Calculated properties

Q: What does BEEF-vdW give for ThSi2-type BaGe₂ [I4₁/amd]?
A: The formation energy from the elements is -0.52 eV atom⁻¹.

Task: estimate the HSE06+D3 result for α-CaB₄O₇.
Answer: formation energy from the elements -2.76 eV atom⁻¹
When it is measured, the formation enthalpy is -798.8 kcal/mol (single crystal, 298 K).

Task: estimate the PBE+D3 result for SnCsI₃ [Pnma] (remark: it relaxed far from the starting structure).
Answer: formation energy from the elements -0.96 eV atom⁻¹

Q: What does revPBE give for VErO₄ [I4₁/amd]?
A: The formation energy from the elements is -2.91 eV atom⁻¹.

Q: What does PBE give for B2 ScRu [Pm-3m]?
A: The formation energy from the elements is -0.51 eV atom⁻¹.
In experiments on ScRu (Pm-3m), the formation enthalpy is -0.461 eV per atom (give or take 0.023, by direct synthesis calorimetry).

Task: estimate the MS2 result for ThCr2Si2-type Pd₂BaAs₂.
Answer: formation energy from the elements -0.78 eV atom⁻¹

Task: estimate the BLYP result for Zn₂MoO₇Se [P2₁] (remark: it relaxed far from the starting structure).
Answer: formation energy from the elements -1.58 eV atom⁻¹

Q: What does vdW-DF2 give for In₂Li₂SiSe₆ [Cc]?
A: The formation energy from the elements is -0.77 eV atom⁻¹.

Q: What does LAK give for β-CdTeO3 [Pnma]?
A: The formation energy from the elements is -1.35 eV atom⁻¹.
When CdTeO3 (phase not stated) is measured, the formation enthalpy is -645.6 kJ/mol (crystalline).

Q: What does HSE06+D3 give for C11b CuHf₂?
A: The formation energy from the elements is -0.13 eV atom⁻¹.

Q: What does BLYP give for orthorhombic CaCl2 [Pnnm]?
A: The formation energy from the elements is -2.55 eV atom⁻¹.
In experiments on it, the formation enthalpy is -795.7 kJ/mol (298 K, experimental value from the JANAF tables).

Task: estimate the RPBE result for LiCu3TiS4 [P-43m].
Answer: formation energy from the elements -0.81 eV atom⁻¹

Q: What does HSE06+D3 give for SnAu₂K₂S₄ [P1̄]?
A: The formation energy from the elements is -0.76 eV atom⁻¹.

Q: What does r2SCAN, corrected for spin-orbit coupling give for BeI₂ [I4₁/acd]?
A: The formation energy from the elements is -0.65 eV atom⁻¹.
Experiment gives BeI2 (phase not stated) a formation enthalpy of -188.7 kJ/mol (298 K).

Task: estimate the B3LYP result for CdCs₂Ge₃S₈ [P2₁2₁2₁].
Answer: formation energy from the elements -0.82 eV atom⁻¹

Q: What does PBE+U give for pseudo-hollandite Cr₅TlSe₈?
A: The formation energy from the elements is -0.60 eV atom⁻¹.